DFT results

La₂TiVO₆ in P2₁/c
functional: r2SCAN+U
cell volume per atom: 12.4 Å^3/atom

Cd₃BeS₄ in I4̄2m
functional: r2SCAN meta-GGA
cell volume per atom: 22.1 Å^3/atom

MnTiO4 in P21/c
functional: r2SCAN+U
cell volume per atom: 9.9 Å^3/atom

LaY₂TaO₇ in Cmcm
functional: r2SCAN meta-GGA
cell volume per atom: 13.8 Å^3/atom

GdFeO3-type SmTiO₃
functional: r2SCAN+U
cell volume per atom: 12.1 Å^3/atom

NbSe₂Cl₂ in P1̄
functional: r2SCAN+rVV10
cell volume per atom: 23.8 Å^3/atom
lab value: volume 23.68 Å³/atom (diffraction)

Ce(H₂PO₂)₃·H₂O in P1̄
functional: r2SCAN+rVV10
cell volume per atom: 11.2 Å^3/atom
lab value: volume 11.68 Å³/atom (diffraction)

FeNF₂ in C2/m
functional: r2SCAN+U+rVV10
cell volume per atom: 16.1 Å^3/atom

henmilite (Ca2Cu[B(OH)4]2(OH)4) in P-1
functional: r2SCAN meta-GGA
cell volume per atom: 8.4 Å^3/atom

Eu2H3Cl in P-3m1
functional: r2SCAN meta-GGA
cell volume per atom: 15.8 Å^3/atom

Gd2O2Se in P-3m1
functional: r2SCAN meta-GGA
cell volume per atom: 18.0 Å^3/atom
lab value: volume 17.81 Å³/atom (diffraction)

BaZnCl₄ in Pbcn
functional: r2SCAN+rVV10
cell volume per atom: 27.9 Å^3/atom
lab value: volume 28.37 Å³/atom (diffraction)

Sr₃B₂N₄ in Pm3̄m
functional: r2SCAN meta-GGA
cell volume per atom: 16.5 Å^3/atom

SrZn₂N₂ in P3̄m1
functional: r2SCAN meta-GGA
cell volume per atom: 13.4 Å^3/atom

stannite-type Cu₂ZnGeTe₄
functional: r2SCAN+rVV10
cell volume per atom: 26.8 Å^3/atom

HgZn₃S₄ in Pmn2₁
functional: r2SCAN meta-GGA
cell volume per atom: 21.0 Å^3/atom

inverse perovskite LiBaF₃
functional: r2SCAN meta-GGA
cell volume per atom: 12.6 Å^3/atom

CuO in P4₂/mmc
functional: r2SCAN meta-GGA
cell volume per atom: 10.8 Å^3/atom
lab value: CuO (C2/c): volume 9.85 Å³/atom (diffraction)

BiScO₃ in Pnma
functional: r2SCAN meta-GGA
cell volume per atom: 13.1 Å^3/atom
lab value: BiScO3 (C2): volume 13.73 Å³/atom (diffraction)

AuClF in P1̄
functional: r2SCAN+rVV10
cell volume per atom: 18.6 Å^3/atom

CuGaGeS₄ in I4̄
functional: r2SCAN meta-GGA
cell volume per atom: 20.1 Å^3/atom

Ca₂TiSn₂O₈ in C2/m
functional: r2SCAN meta-GGA
cell volume per atom: 13.3 Å^3/atom

Cu₂HgSnTe₂S₂ in C2
functional: r2SCAN+rVV10
cell volume per atom: 25.1 Å^3/atom

fluorite CdF2 in Fm-3m
functional: r2SCAN meta-GGA
cell volume per atom: 13.0 Å^3/atom
lab value: volume 13.03 Å³/atom (diffraction)

Ruddlesden-Popper SrLa₂Al₂O₇ in I4/mmm
functional: r2SCAN meta-GGA
cell volume per atom: 12.1 Å^3/atom

Sr₃Y(BO₃)₃ in R3̄
functional: r2SCAN meta-GGA
cell volume per atom: 13.0 Å^3/atom

LiFePO₄ in Cmcm
functional: r2SCAN+U
cell volume per atom: 10.1 Å^3/atom
lab value: LiFePO4 (Pnma): volume 10.41 Å³/atom (293 K, diffraction)

ZnMnTi₂O₆ in R3
functional: r2SCAN+U
cell volume per atom: 10.6 Å^3/atom

NdBi₂O₄Br in P4/mmm
functional: r2SCAN meta-GGA
cell volume per atom: 18.2 Å^3/atom
lab value: volume 17.78 Å³/atom (diffraction)

Cd₃O₂S in Cc
functional: r2SCAN meta-GGA
cell volume per atom: 18.8 Å^3/atom

La₆Ge₂RuS₁₄ in P3
functional: r2SCAN meta-GGA
cell volume per atom: 23.5 Å^3/atom

YAlTeO₆ in P3̄1c
functional: r2SCAN meta-GGA
cell volume per atom: 11.9 Å^3/atom